Calculated properties

At the r²SCAN, from the optical spectrum level, TiTa2C (Cmmm) shows a plasma energy of the free electrons of 4.13 eV.
At the r²SCANh level, Sc3Al5O12 (Ia-3d) shows a formation energy of -3.52 eV/atom.
According to the bands' velocities (r²SCAN, with PBEsol's spin-orbit correction), Lu2BC2 (I4/mmm) has a plasma energy in r2SCAN, with any correction for spin-orbit coupling of 4.13 eV.
At the hybrid DFT (HSE06) level, KCuTiSe3 (P2_1/m) shows a calculated band gap of 0.72 eV.
At the r²SCAN+U level, Mg3V2O8 (Cmce) shows a shear modulus of 71 GPa and a Young's modulus of 178 GPa.
According to r²SCAN+rVV10, KNbSe2 (P63/mmc) has a volume of 22.6 Å³/atom. In experiments on it, the volume is 22.34 Å³/atom (diffraction).
According to r²SCAN linear response, TbFe3B2 (P6/mmm) (transition: Néel) has a Curie-Weiss temperature by linear response of 799 K.
At the PBEsol+DMFT at 600 K with no U on the anions level, Fe5O7 (Cm) (remark: with a gap that is probably too wide) shows a photon energy at which an insulator's absorption reaches 5 per μm by DMFT of 3.2 eV, an absorption coefficient at 633 nm by DMFT of 0.0 per μm, a reflectance at 633 nm by DMFT of 12 % and a solar absorptance of an insulator's 200 nm film by DMFT of 8 %.